Calculated properties

At the LAK level, ZrN (P6₃/mmc) (under +0.8% of biaxial strain in the (0001) plane) shows a DOS within ~0.4 eV of E_F of 0.242 states/eV per atom.
At the DFT (PBEsol) level, NbCrO₄ (I4̄m2) shows a DOS within ~0.4 eV of E_F of 0.128 states/eV per atom, a degree of spin polarisation around E_F of 65.92 % and a largest single-site spin moment (m_max) of 2.362 μ_B.
According to r2SCAN meta-GGA, a Bi-for-Si substitution (BiSi) in MoSi (P2₁3) (6.25% Bi) has a DOS within ~0.4 eV of E_F of 0.605 states/eV per atom.
According to DFT (PBE), a Li-for-Mg substitution (LiMg) in cubic antiperovskite MgCNi₃ (25% Li) (remark: doubtful) has a DOS within ~0.4 eV of E_F of 0.672 states/eV per atom.
At the DFT-LDA level, a neutral Co vacancy in TiNbCo4 (F-43m) (24-atom cell) shows a DOS within ~0.4 eV of E_F of 1.397 states/eV per atom.
According to DFT (PBEsol), a Zn-for-Ag substitution (ZnAg) (site 1 of 2) in orthorhombic SnAg₃ (1 in 24) has a DOS within ~0.4 eV of E_F of 0.275 states/eV per atom.
According to DFT-LDA, Ag3Cu3Sn2 (Pmm2) (under -0.75% of biaxial strain in the (100) plane (on the ordered crystal's own axes)) has a DOS within ~0.4 eV of E_F of 0.258 states/eV per atom.
According to SCAN, a Sb-for-Sn substitution (SbSn) (next to 4 Si) in Sn₂Ge₃Si₇ (P3m1) (1 in 6) has a DOS within ~0.4 eV of E_F of 0.189 states/eV per atom.
At the r2SCAN meta-GGA level, cubic Ti₃Sb shows a DOS within ~0.4 eV of E_F of 1.412 states/eV per atom.
According to r2SCAN meta-GGA, Nb2W2CN3 (Pm) has a DOS within ~0.4 eV of E_F of 0.218 states/eV per atom.
According to DFT (PBEsol), Mg substituting for Ag (next to 2 Ag, 6 Mo and 4 Pt) in WMo3Pt2Ag2 (Pm) (12.5% Mg) has a DOS within ~0.4 eV of E_F of 0.801 states/eV per atom.
According to DFT (PBEsol), an In-for-Zn substitution (InZn) in Zn₂PdTi (P4/mmm) (25% In) has a DOS within ~0.4 eV of E_F of 0.737 states/eV per atom.
According to SCAN, an In-for-W substitution (InW) (site 2 of 2) in WSiC₂ (P3m1) (25% In) has a DOS within ~0.4 eV of E_F of 0.275 states/eV per atom.
At the WC level, the neutral B vacancy (VB) in orthorhombic OsB₂ (24-atom cell) shows a DOS within ~0.4 eV of E_F of 0.189 states/eV per atom.
At the DFT (PBEsol) level, a Pb-for-Ta substitution (PbTa) in ordered Ta₀.₅Nb₀.₅C (P3m1) (1 in 9) shows a DOS within ~0.4 eV of E_F of 0.574 states/eV per atom.
According to DFT (PBE), neutral antisite In on the Al sublattice (InAl) (site 2 of 2) in ordered In₀.₅Ga₀.₅AlSe₃ (R3) (40-atom cell) (remark: doubtful) has a DOS within ~0.4 eV of E_F of 0.024 states/eV per atom.
According to DFT (PBEsol), LaNi4Al (P-6m2) has a DOS within ~0.4 eV of E_F of 0.670 states/eV per atom.
According to DFT-LDA, Mo₃TaS₆Te₂ (P6̄m2) has a DOS within ~0.4 eV of E_F of 0.235 states/eV per atom.
At the DFT (PBEsol) level, InAlPSb (P3m1) shows a DOS within ~0.4 eV of E_F of 0.128 states/eV per atom.
At the DFT (PBEsol) level, Fe2Co3NiO8 (R-3m) (remark: doubtful) shows a DOS within ~0.4 eV of E_F of 0.444 states/eV per atom, a degree of spin polarisation around E_F of -65.88 %, a largest single-site spin moment (m_max) of 3.353 μ_B and a mixing energy relative to FeNi₂O₄ and FeCo₂O₄ in the Fd3̄m structure of -42.16 meV atom⁻¹.
At the optB88-vdW level, In substituting for Au (next to 6 Ga and 3 Zn) in AuZnGa (P31m) (1 in 9) shows a DOS within ~0.4 eV of E_F of 0.314 states/eV per atom.
According to DFT (PBEsol), a Zr-for-Ti substitution (ZrTi) in TiLi₅NAs₂ (P4/mmm) (1 in 4) has a DOS within ~0.4 eV of E_F of 0.168 states/eV per atom.
At the r2SCAN meta-GGA level, Ta4BC (P4/mcc) shows a DOS within ~0.4 eV of E_F of 0.415 states/eV per atom.
At the r2SCAN meta-GGA level, a neutral Nb vacancy in A15 Nb3Ge (Pm-3n) (32-atom cell) (remark: doubtful) shows a DOS within ~0.4 eV of E_F of 0.874 states/eV per atom.
At the DFT (PBEsol) level, MoW₂ReO₁₂ (P4mm) shows a DOS within ~0.4 eV of E_F of 0.131 states/eV per atom.
According to DFT (PBE), CoPd (P3m1) has a DOS within ~0.4 eV of E_F of 1.018 states/eV per atom, a degree of spin polarisation around E_F of -64.57 % and a largest single-site spin moment (m_max) of 1.990 μ_B. Measurements on CoPd (alloy, Fm-3m) find an ordered moment of 2 μB (for Co, neutron diffuse scattering).
At the PBE+D3(BJ) level, MoAs₂ (I4/mmm) shows a DOS within ~0.4 eV of E_F of 0.643 states/eV per atom.
At the r2SCAN meta-GGA level, a neutral Si-on-Pt antisite (site 4 of 4) in Pt4GeSi3 (Pm) (32-atom cell) shows a DOS within ~0.4 eV of E_F of 0.277 states/eV per atom.
At the PBE+D3(BJ) level, PtTiS₄ (P3̄m1) shows a DOS within ~0.4 eV of E_F of 0.228 states/eV per atom.
According to r2SCAN meta-GGA, Sn₃In₃Au₃Pd₅Cd (P31m) (far pair) has a DOS within ~0.4 eV of E_F of 0.325 states/eV per atom.
At the r2SCAN meta-GGA level, BaSrNb2O6 (P4/mmm) shows a DOS within ~0.4 eV of E_F of 0.247 states/eV per atom.
At the r2SCAN+D3(BJ) level, neutral antisite Ti on the Te sublattice (TiTe) (next to 3 Ti) in ordered Hf₀.₅Ti₀.₅SeTe (P3m1) (24-atom cell) shows a DOS within ~0.4 eV of E_F of 0.644 states/eV per atom.